compound & space group & system & observed & functional & remark & result \\
\hline
Cs2SCl2Br4 & I4/mmm & - & - & TASK & - & electron effective mass m* 0.85 mₑ \\
C2Cl16Si6 & P-1 & P = 1.5 GPa & - & r2SCAN+D3(BJ) & doubtful & mh* (harmonic average over directions) 2.971 mₑ \\
PbTi3 & Cmcm & - & - & PET-OMat-S (machine-learned potential) & without LO-TO splitting & maximum zone-center phonon frequency (no LO-TO splitting) 252 cm-1 \\
1T-NbS2 & - & P = 1.5 GPa & - & rev-vdW-DF2 & - & atomic volume 19 Å³/atom \\
Co4Cu5Pt & P3m1 & - & - & EAM (force field) & - & elastic stiffness constant C44 41.26 GPa; ν (Hill average) 0.348; vL (polycrystal) 4.518 km s⁻¹; vt (polycrystal) 2.179 km s⁻¹; θD from elastic constants 320.6 K \\
ZrPbP2O8 & C2/m & in the unit cell of BaZrP2O8 & - & rSCAN & doubtful & mh* (harmonic average over directions) 3.131 mₑ \\
AuPt5 & P4/mmm & - & - & hybrid DFT (HSE06) & - & bulk modulus B0 244 GPa \\
PdSrS2O & Cmcm & in the unit cell of SrNiS2O & - & DFT (r2SCAN) & - & nearest-neighbor distance averaged over all atoms 2.221 Å; average distance from the Pd site to its 2 nearest neighbors 1.992 Å \\
CsYCdCl6 & P312 & - & - & MS1 & - & computed bandgap energy 4.7 eV \\
CuIn2BiSe2 & I-4m2 & - & - & DFT (r2SCAN) & - & bulk modulus B0 49 GPa \\
Pb2Sn4STe5 & P3m1 & +3% [11-20] uniaxial strain, lateral dimensions fixed & - & hybrid DFT (HSE06) & - & nearest-neighbor distance averaged over all atoms 3.030 Å; shortest S–neighbor distance in the first coordination shell 2.693 Å; longest S bond length in the first coordination shell 3.343 Å \\
C7H5NS5 & P-1 & - & - & r2SCAN+D3(BJ) & - & atomic volume 14 Å³/atom \\
C4H10N4O2 & P2_1/c & - & - & rVV10 & doubtful & mh* (harmonic average over directions) 4.647 mₑ \\
BaYAlO4 & Imma & - & - & SevenNet-0 (machine-learned potential) & - & atomic volume 15 Å³/atom \\
InZn2Y2 & P4/mbm & - & - & PET-OMAD-S (machine-learned potential) & - & softest optical mode frequency at q = 0 (negative if unstable) 68.49 cm-1 \\
Bi2GdO4Cl & P4/mmm & -2% equibiaxial strain in (001) & unstrained Bi2GdO4Cl (P4/mmm): band gap 2.34 eV (powder, diffuse reflectance) & hybrid DFT (HSE06) & - & computed bandgap energy 2.6 eV \\